Calculations on IrAgIn2 [Pmmm] with DFT-PBEsol yield a Poisson's ratio νH in the Hill approximation of 0.390, a longitudinal wave velocity of the polycrystalline aggregate of 3.649 km/s, a transverse elastic wave velocity in the polycrystal of 1.547 km/s and a Debye characteristic temperature from elastic data of 199.2 K.
Calculations on K3TaSeTe3 [R3m] (+0.8% uniaxial strain along [1-100]) with DFT-r2SCAN yield a volume per atom of 38 Å³/atom.
Calculations on Cs2CdSnI6 [Fm-3m] with PET-OMat-S (machine-learned potential) yield a compression modulus of 16 GPa.
Calculations on WHfMo2S8 [P-6m2] with r²SCAN+D3(BJ)-ATM yield a calculated energy gap of 0.0 eV.
With vdW-DF-cx, we obtain for ZnSi [R-3m] a DOS within ~0.2 eV of EF of 0.372 states/eV per atom.
With MACE-MPA-0 (machine-learned potential), we obtain for NaBaLaCl6 [P3] (remark: without LO-TO splitting) a maximum zone-center phonon frequency (no LO-TO splitting) of 222 cm^-1.
Calculations on FeNi2Ag [R-3m] with DFT-PBEsol yield a longitudinal wave velocity of the polycrystalline aggregate of 5.267 km/s, a transverse elastic wave velocity in the polycrystal of 2.612 km/s and a Debye characteristic temperature from elastic data of 378.2 K.
Calculations on Rh2Ru [Immm] with vdW-DF-cx yield a volume per atom of 14 Å³/atom.
With DFT-PBEsol, we obtain for La3Pt6Cu2Au [C2/m] a compression modulus of 138 GPa.
Calculations on PbB2SnO6 [R-3] (+3% uniaxial strain along [0001], other dimensions held) with DFT-r2SCAN yield a lowest zone-center optical phonon frequency (negative if imaginary) of 75.65 cm^-1, a one-third of the trace of the high-frequency dielectric tensor of 3.682, a long-wavelength refractive index n∞ averaged over polarisation directions of 1.919 and a birefringence Δn (ne − no) of -0.072.
With PET-OMat-S+D3(BJ) (machine-learned potential), we obtain for PtO2 [P63mc] a volume per atom of 12 Å³/atom.
With DFT-PBEsol, we obtain for L12 Ni3Pd a net magnetization of 0.6 μ_B/atom. Experiment gives Ni0.75Pd0.25 (alloy, Fm-3m) a saturation moment per atom of 0.59 μB.
With DFT-r2SCAN, we obtain for Sr2PBr [I41/amd] a me* of 0.40 m0.
With PET-OMat-S (machine-learned potential), we obtain for SrCaMg3Ga [R3m] a volume per atom of 28 Å³/atom.
Calculations on ZrSi5N8 [F-43m] with GLLB-SC yield a hole conductivity effective mass (directional harmonic mean) of 1.545 m0.
With Stillinger-Weber (force field), we obtain for Cd5S2Se2Te [R3m] a lowest zone-center optical phonon frequency (negative if imaginary) of 39.87 cm^-1.